AuCu3-type LaTl3: calculated and measured properties

Band gap
- calculated, LDA: 0.00 eV
- calculated, PBEsol: 0.00 eV
- calculated, WC: 0.00 eV
- calculated, PW91: 0.00 eV
- calculated, PBE: 0.00 eV
- calculated, PBE+D3: 0.00 eV
- calculated, LDA+SOC: 0.00 eV
- calculated, r2SCAN+rVV10: 0.00 eV
- calculated, SCAN: 0.00 eV
- calculated, r2SCAN: 0.00 eV
- expt.: 0 eV (AuCu3 type, a metal, no gap)

Superconducting temperature
- calculated, PBEsol with spin–orbit coupling, by McMillan's formula: 2 K
- calculated, r2SCAN, by McMillan's formula: 1.4 K
- calculated, PBEsol with spin–orbit coupling, by Allen and Dynes formula: 2.1 K
- calculated, r2SCAN, by Allen and Dynes formula: 1.4 K
- calculated, PBEsol with spin–orbit coupling: 1.9 K
- calculated, r2SCAN: 1.2 K
- expt.: 1.63 K (AuCu3 type)

Lattice constant a
- calculated, PBE: 4.9 Å
- calculated, PBEsol: 4.792 Å
- calculated, r2SCAN: 4.864 Å
- expt.: 4.799 Å (experimental value quoted from Havinga et al. 1970)
- expt.: 4.803 Å (L1_2)
- expt.: 4.806 Å (experimental value quoted from Gambino et al. 1968)

Formation energy
- calculated, PBEsol: -0.403 eV/atom
- calculated, PET-OMAD-S (machine-learned potential): -0.338 eV/atom
- calculated, LDA: -0.446 eV/atom
- calculated, the RPA on formation and cohesion (on PBEsol's orbitals): -0.39 eV/atom
- calculated, PBE: -0.344 eV/atom
- calculated, WC: -0.418 eV/atom
- calculated, r2SCAN: -0.429 eV/atom
- calculated, PET-OMat-S (machine-learned potential): -0.382 eV/atom
- calculated, SevenNet-0 (machine-learned potential): -0.366 eV/atom
- expt.: -181 kJ/mol, or -0.468 eV/atom (formation enthalpy, AuCu3 type, 298 K, calorimetry)
- expt.: -43.27 kcal/mol, or -0.4691 eV/atom (formation enthalpy, AuCu3 type, 298 K, DTA)